Computed values

LaCI in No. 12, free-standing 2D crystal, thickness of 2 layers by PBE+D3 → theoretical band gap 0.0 eV; vs observed: bulk LaCI (C2/m): band gap = 0 eV (a metal, no gap)
YSc2InN4 in I-4m2 by PET-OMAD-S (machine-learned potential) → volume 12 Å³ per atom
RbLiO in P63/mmc, Pb substituting for Li, 1 in 8 by LDA (VWN) (remark: doubtful: the moment doesn't fit the electron count, so bands are partly filled on this k-mesh) → net spin moment of the cell 0.875 μB, largest spin moment on one atom 0.141 μB
CuAl2SiN4 in No. 187, Al(Cu)^{0} center, simulation box of 32 atoms by RPBE → density of states within about 0.4 eV of the Fermi level 0.115 states/eV per atom
HfMoN2 in P-6m2, Cr substituting for Mo, 1 in 9 by GGA-PBEsol (remark: doubtful) → substitution energy -0.1 eV
Ga2AlAs3 in No. 44, Ga(Al)^{0} center, simulation box of 30 atoms by GGA-PBEsol → theoretical widest gap near the Fermi level 0.770 eV, theoretical gap between filled and empty levels 0.770 eV
(11-20) Cd2Zn3S3Te2 surface in No. 160, 6.1 Å thin film by PBE+D3 (remark: doubtful: it includes the strain energy of another functional's geometry) → surface energy 0.4 J/m²
(001) cotunnite-type ThS2 surface, 4.3 Å thin film by HSE03 → theoretical band gap 3.9 eV
(11-20) NaBeAs surface in No. 194, 7.6 Å thin film by LAK → theoretical band gap 2.2 eV
Ga2NAs in No. 31 by r²SCAN → density of states within about 0.4 eV of the Fermi level 0.071 states/eV per atom
(100) GaAl2N2As surface in No. 4, 10.3 Å thin film by HSE06@PBE → theoretical band gap 2.3 eV
YbMg2Sb2 in No. 164 by MACE-MPA-0+D3(BJ) (machine-learned potential) → volume 27 Å³ per atom; vs observed: volume = 28.24 Å³/atom (diffraction)